Calculated properties

With PET-OMat-S (machine-learned potential), we obtain for orthorhombic TiNiSi in Pnma, #62 a cell volume per atom of 13.2 A^3/atom. In the lab, TiNiSi (Pnma) shows a volume of 13.19 Å³/atom (diffraction). Calculations on Ta<sub>3</sub>MoCo<sub>2</sub>(110) in Fmm2, #42 (8.5 Å film) with vdW-DF-cx yield a D(E) averaged from about 0.2 eV below to about 0.2 eV above E<sub>F</sub> of 1.054 states/eV per atom. Calculations on Ta<sub>2</sub>NbC<sub>3</sub>(001) in I4/mmm, #139 (13.3 Å film) with PBE yield a D(E) averaged from about 0.2 eV below to about 0.2 eV above E<sub>F</sub> of 0.297 states/eV per atom. Calculations on a C-for-B substitution in alpha-MoB<sub>2</sub> (1 in 16) with r2SCAN yield a cell parameter a of 3.014 angstrom, a c-axis length of 3.353 angstrom, a mean dopant-site bond length (CN = 3) of 1.634 angstrom and a relative change in mean atomic volume of 0.402 %. With r2SCAN, we obtain for the neutral Te self-interstitial in Ge<sub>2</sub>Sc<sub>2</sub>Te<sub>5</sub> in P-3m1, #164 (36-atom cell) (remark: doubtful) a total spin moment per cell of 2 μ_B and a highest spin moment of any atom of 0.545 μ_B. Calculations on NiCu<sub>2</sub>Al in P3m1, #156 with EAM (force field) yield a G<sub>VRH</sub> of 27.76 GPa, a Hill-averaged Young's modulus of 73.88 GPa, an elastic stiffness coefficient c<sub>11</sub> of 105.6 GPa, an elastic stiffness coefficient c<sub>12</sub> of 61.36 GPa, an elastic stiffness coefficient c<sub>13</sub> of 41.79 GPa and an elastic stiffness coefficient c<sub>33</sub> of 157.6 GPa. With PBE, we obtain for InGaAl2SiO8 in Cm a cell volume per atom of 10.8 A^3/atom. With PBE, we obtain for a (11-20) film of PdAu (about 7 Å thick ({110} on the underlying cubic axes)) an electron work function of 4.91 eV. Calculations on cotunnite-type CaH<sub>2</sub>(010) (3.5 Å film) with PBEsol yield a CBM depth below vacuum of 1.87 eV. With PBEsol, we obtain for a neutral Si interstitial in NiSi2 in Fm-3m (24-atom cell) a D(E) averaged from about 0.4 eV below to about 0.4 eV above E<sub>F</sub> of 0.329 states/eV per atom. Calculations on neutral H at an interstitial site in AlBNP in P3m1, #156 (36-atom cell, from the pure elements) with LDA (remark: doubtful: it includes the strain energy of another functional's geometry) yield a formation energy E<sub>f</sub> of -0.73 eV. Calculations on NaLiSeS in P3m1, #156 with revPBE yield an electron band mass of 0.36 m_e. With HSE06@PBE, we obtain for K<sub>2</sub>PtS<sub>2</sub>(010) in Immm, #71 (6.9 Å film) a calculated smallest direct gap of 2.664 eV. With SevenNet-0 (machine-learned potential), we obtain for Al3InBP5 in Cm a formation energy from the elements of -0.38 eV atom⁻¹. With PBE+D3(BJ), we obtain for an ultrathin sheet of PdNb<sub>2</sub>S<sub>3</sub>Se<sub>3</sub> in Cm, #8 (2 layers) a cleavage energy E<sub>cl</sub> of 0.55 J/m2. With revPBE, we obtain for a Cl-for-Se substitution in Sn<sub>2</sub>S<sub>3</sub>Se in Imm2, #44 (1 in 4) (remark: doubtful: it includes the strain energy of another functional's geometry) a substitution energy E<sub>sub</sub> of -0.49 eV.